Task: estimate the DFT-LDA result for UO3 (Pm-3m).
Answer: theoretical energy band gap 1.64 eV
As measured, UO3 (Pm-3m) has a band gap of 2.17 eV (experimental value quoted from Idriss).

Q: What does r2SCAN+rVV10 give for PbAl2Te4 (I-4)?
A: The net magnetization is 0.00 μB/atom.